First-principles data

[r2SCAN meta-GGA] tetragonal TiZnN₂ (101) surface (space group I4̄2d) (remark: may be polar): surface energy = 2.14 J m-2
[DFT (PBEsol)] tetragonal Be₃Ru₂Ge (102) surface (space group P4/mmm): work function Φ = 4.90 eV
[DFT (PBEsol)] Sc3ZnB5 (space group Cmcm): B0 = 162 GPa
[Boltzmann equation in r²SCAN] tetragonal CuNi₄Ti₄ScGe₅ (space group I4̄), temperature: 300: directionally averaged lattice contribution to the thermal conductivity at room temperature (DFT, r2SCAN) = 15.6 W/m·K, minimum principal component of κph(300 K) from the BTE at the r²SCAN level = 15.20 W/m·K, ratio of maximum to minimum directional lattice thermal conductivity at room temperature from the Boltzmann transport equation with the r2SCAN functional = 1.08, average frequency-normalised phonon linewidth at room temperature (Boltzmann transport, r2SCAN) = 0.37 %, coherence fraction κC/(κP + κC) at room temperature from r2SCAN BTE calculations = 1.83 %
[r2SCAN meta-GGA] cubic AlRhNb₆ (space group Pm3̄): density = 8.30 g/cm3, crystal binding energy relative to isolated atoms = 6.22 eV per atom, density of states at the Fermi level = 0.953 per eV per atom
[HSE06 hybrid DFT] orthorhombic CdPbSiSe₄ (space group Fdd2): calculated smallest direct band-gap energy Eg,dir = 2.73 eV
[r²SCAN+U] MoSiO4 (space group Cc): largest local moment = 1.13 μ_B, spontaneous magnetization = 0.00 T, FM stabilisation energy against the most favourable competing order = -4 meV per magnetic atom
[Boltzmann equation in PET-MAD, on a structure that the potential relaxed and DFT didn't] tetragonal Cu₃O₄ (space group P4/m), temperature: 300: coherence fraction κC/κL at room temperature (MLIP, BTE) = 0.29 %, relative contribution of four-phonon processes to the scattering of heat-carrying modes at room temperature, from the Boltzmann transport equation with a machine-learned potential = 3.9 %, phonon mean free path at 50% cumulative lattice thermal conductivity at room temperature (BTE, machine-learning potential) = 71.0 nm, κph(300 K) along a from Boltzmann transport with a machine-learned force field = 25.39 W/m·K, MLIP-based phonon thermal conductivity in the b direction at room temperature from Boltzmann transport theory = 25.39 W/m·K, κL along c at room temperature (MLIP-BTE) = 116.11 W/m·K
[r2SCAN meta-GGA] orthorhombic Zn₂BaO₃ (space group Immm): lattice thermal conductivity κa at room temperature from r2SCAN BTE calculations = 4.31 W/m·K, κL along b at room temperature (r2SCAN, phonon BTE) = 3.98 W/m·K, r2SCAN BTE lattice thermal conductivity along c at room temperature = 3.93 W/m·K, Λ at κ_cum/κL = 0.5 (r2SCAN phonon BTE, 300 K) = 19.1 nm, isotropic average of the lattice thermal conductivity tensor at room temperature without isotopic disorder (phonon Boltzmann equation, r2SCAN meta-GGA) = 4.10 W/m·K, four-phonon scattering rate of heat-carrying phonons normalized to their total rate at room temperature (Boltzmann equation, r2SCAN functional) = 7.8 %
[r2SCAN meta-GGA] trigonal ZnMg₂P₂ (space group P3m1): heat of formation = -0.64 eV per atom
[r2SCAN meta-GGA] orthorhombic BeGeN₂ (space group Pmc2₁): calculated energy band gap = 3.91 eV; vs measured: band gap 4.9 eV (powder, diffuse reflectance)
[r2SCAN meta-GGA] rhombohedral Ti₄ScB₆C₂ (space group R3̄m): volume per atom = 9.4 A^3/atom
[r2SCAN meta-GGA] Al2TiO5 (space group P-1): net spin moment = 0.00 μ_B/atom
[r2SCAN meta-GGA] Fe3Co2NiSi2 (space group P-4m2): volume per atom = 11.1 A^3/atom
[r²SCAN+U] orthorhombic MnMgNa₂F₆ (010) surface (space group Pna2₁): surface energy = 0.59 J m-2
[r2SCAN meta-GGA] rhombohedral GaInAu (space group R3̄m): width of the photon-energy interval showing hyperbolic behaviour = 0.00 eV, metric chroma (C*) = 9, color coordinate L* = 87, color coordinate a* = -3, CIELAB yellow-blue coordinate b* = -8, lowest principal plasma energy = 7.29 eV
[r²SCAN+rVV10] monoclinic ZnCu₂GeTe₄ (space group Pc): net spin moment = 0.00 μ_B/atom
[HSEsol] trigonal AuSi₂P₃ (space group P3m1): volume per atom = 18.4 A^3/atom
[Boltzmann equation in r²SCAN] orthorhombic Sn₂Cu₂Ba₃Se₈ (space group Fdd2), temperature: 300: mode-averaged phonon linewidth normalized by frequency at room temperature with the r2SCAN meta-GGA = 12.1 %
[r²SCAN, Reuss's bound at 300 K] CaO2 (space group C2/c): BR (300 K, r2SCAN) = 93.3 GPa
[r2SCAN meta-GGA] LaIr2BeSi (space group I4mm): rigidity modulus = 79 GPa, E-modulus = 195 GPa
[r2SCAN meta-GGA] CePtSn (space group F-43m): heat of formation = -1.05 eV per atom
[r²SCANh] InAlMoO6 (space group Pbcn): heat of formation = -2.30 eV per atom
[r²SCAN+rVV10] Sc2HfS4 (space group C2/m): density = 4.86 g/cm3, formation energy ΔEcp relative to the most competing phases = 36 meV per atom, crystal binding energy relative to isolated atoms = 5.97 eV per atom, density of states at the Fermi level = 0.32 per eV per atom
[r2SCAN meta-GGA] cubic NbTi₆CuN₈ (space group Fm3̄m): heat of formation = -1.51 eV per atom
[HSE06 hybrid DFT] triclinic Sm₂Hg₂W₃O₁₆Se (space group P1) (remark: 4f levels left out): calculated smallest direct band-gap energy Eg,dir = 4.13 eV, calculated band gap with SOC = 3.83 eV
[HSE06 hybrid DFT] trigonal CrFeF₆ (space group P312), temperature: 300: relative contribution of four-phonon processes to the scattering of heat-carrying modes at room temperature, from the Boltzmann transport equation with HSE06 = 6.6 %, phonon mean free path at 50% cumulative lattice thermal conductivity at room temperature (BTE, HSE06) = 46.5 nm
[perturbation theory (r²SCAN)] monoclinic InMg₂AgSe₄ (space group Cm): high-frequency dielectric constant used as input to AMSET = 5.9
[r²SCAN+rVV10] rhombohedral AgLa₃ (0001) surface (space group R3̄c): surface energy = 0.91 J m-2
[r2SCAN meta-GGA] orthorhombic BiSn₃Hg₄Ra₈ (space group Pmm2): rigidity modulus = 12 GPa, E-modulus = 32 GPa
[HSE06 hybrid DFT] CaMo2O4 (space group P-1): net spin moment = 0.00 μ_B/atom
[r²SCAN+rVV10] cubic Nb₄ZnSe₈ (space group F4̄3m): rigidity modulus = 40 GPa, E-modulus = 103 GPa